Formula, Symmetry, System, Theory, Remark, V/N [Å³ per atom], experimental value
SrNi2Ag3, P6/mmm, -, PBEsol, -, 17.9, -
indium(III) arsenide, -, -, SCAN, -, 28.2, volume 27.79 Å³/atom (diffraction)
zinc-blende ferrous oxide, -, -, LDA, not the ground state, 11.1, "FeO (R-3m): volume 10.04 Å³/atom (12 K, diffraction)"
GaAlSb₂ (gallium aluminum antimonide), "Cm, #8", +1.5% strain applied along the [010] axis, PET-OMat-S+D3(BJ) (machine-learned potential), -, 29.2, -
bcc vanadium, -, -, RPBE, -, 13.9, volume 13.72 Å³/atom (diffraction)
CuAsBr₄, "C2/m, #12", -, PBE+D3, -, 26.6, -
Cu₂ZnPbS₄ (copper zinc lead sulfide), "I4̄, #82", -, LDA, -, 19.6, -
Ba₂ZrPbO₆ (barium zirconium lead oxide), "P4/mmm, #123", pressure: 8 GPa, PBEsol, -, 14.4, -
arsenic tritelluride, "C2/m, #12", +1.6% strain applied along the [100] axis, PBE+D3(BJ), -, 27.8, unstrained As2Te3 (C2/m): volume 28.25 Å³/atom (diffraction)
AlNbSe₂Te₂, "P6̄m2, #187", -, rev-vdW-DF2, -, 23.9, -
Sc3GaN4, P63mc, -, PBE, -, 13.1, -
CuAu-ordered AlGaN₂, -, -, PBE, -, 11.2, -
PbAs₂S₂Te₂, "R3̄m, #166", -, r2SCAN+rVV10, -, 25.8, -
Cu2GaAlO4, P-3m1, +2.4% biaxial strain in the (0001) plane, SevenNet-l3i5 (machine-learned potential), -, 11.2, -
MnFeCo₆ intermetallic, "P4/mmm, #123", -2.4% strain applied along the [110] axis, MEAM (force field), -, 11.1, -
MnZn₃ intermetallic, "P4/mmm, #123", (001) in-plane biaxial strain of +0.8%, PBE, -, 13.9, unstrained MnZn3 (Pm-3m): volume 14.38 Å³/atom (diffraction)
KInClBr, "Amm2, #38", -, rev-vdW-DF2, -, 31.3, -
Sn₂GeSiO₈, "Pm, #6", (001) in-plane biaxial strain of +1%, PBE, -, 10.8, -
ZrMoN2, P-3m1, +1.5% biaxial strain in the (11-20) plane, r2SCAN+D3(BJ), -, 11.2, -
NbW₃S₃Se₅, "Cm, #8", -, GFN1-xTB (tight binding), -, 17.8, -
tungsten phosphide, "P6̄m2, #187", pressure: 2.5 GPa, PBEsol, -, 14.2, WP (Pnma) at ambient pressure: volume 14.39 Å³/atom (diffraction)
CuGaI4, I-4, +2.25% biaxial strain in the (001) plane, PBEsol, -, 36.4, unstrained CuGaI4 (I-4): volume 35.91 Å³/atom (diffraction)
MgCr6Al2GaAs3, P-6m2, +0.5% biaxial strain in the (0001) plane, PET-OMAD-S (machine-learned potential), -, 13.8, -
Sc5AlN6, C2/m, +1.5% uniaxial strain along [100], PBEsol, -, 10.8, -